DFT results

ClF2K (R-3m); r²SCAN; formation energy: -1.8 eV per atom
barium calcium oxide (Ba3CaO4) (Pm-3m); LDA; formation energy: -2.9 eV per atom
intermetallic Sr2Ga3 (Cmcm); MACE-MPA-0 (machine-learned potential); formation energy: -0.5 eV per atom
Zr8Ni (I4/mmm); HSE06; formation energy: 0.1 eV per atom
BeSe2TeZn2 (Cm); mBEEF (remark: doubtful: it includes the strain energy of another functional's geometry); formation energy: -0.6 eV per atom
SSb4SeTe4 (Cm); LDA (remark: doubtful: it includes the strain energy of another functional's geometry); formation energy: -0.1 eV per atom
gamma-InSe; r²SCAN+D4; formation energy: -0.7 eV per atom [expt.: formation enthalpy -118 kJ/mol (powder, 298 K, standard enthalpy from Barin's thermochemical tables)]
FI2KSn (P2_1/m); rVV10; formation energy: -1.7 eV per atom
silver manganese chromium sulfide (Ag2MnCr2S6) (C2/m); r²SCAN+rVV10 (remark: doubtful: it includes the strain energy of another functional's geometry); formation energy: -0.8 eV per atom
lanthanum zirconium telluride (LaZrTe3) (C2/m); PBEsol; formation energy: -1.2 eV per atom
Nb2VC2 (C2/m); r²SCAN+D3(BJ)-ATM+SOC; formation energy: -0.7 eV per atom
intermetallic Mg4In5Ga (P4/mmm); LDA (remark: doubtful: it includes the strain energy of another functional's geometry); formation energy: -0.1 eV per atom
SSe3Sr4 (P2/c); r²SCAN+D3(BJ)-ATM+SOC (remark: doubtful: it includes the strain energy of another functional's geometry); formation energy: -2.4 eV per atom
GaAl2N2P (P3m1); MS2; formation energy: -0.8 eV per atom
Cd2Pb8S5SeTe4 (Cm); HSE06; formation energy: -0.5 eV per atom
BaCaZnAs2 (Cmc21); HSE06 (remark: doubtful: it includes the strain energy of another functional's geometry); formation energy: -1.1 eV per atom